DFT results

Calculations on orthorhombic SRO (-2.4% biaxial strain in the (100) plane) with r²SCAN yield a lattice parameter a of 5.713 Å, a lattice parameter b of 7.662 Å, a lattice parameter c of 5.434 Å, a crystallographic density Dx of 6.610 g cm⁻³, an average nearest-neighbor distance ⟨dNN⟩ of 2.069 Å and a shortest bond length from Ru to its first coordination sphere of 1.933 Å. When SrRuO3 (orthorhombic perovskite (GdFeO3 type), Pnma) is measured, a = 5.567, b = 5.53, c = 7.845 Å (300 K, Pbnm setting, x-ray and neutron diffraction, on the paper's own axes). When unstrained SrRuO3 (orthorhombic, Pnma) is measured, the density is 6.484 g/cm³.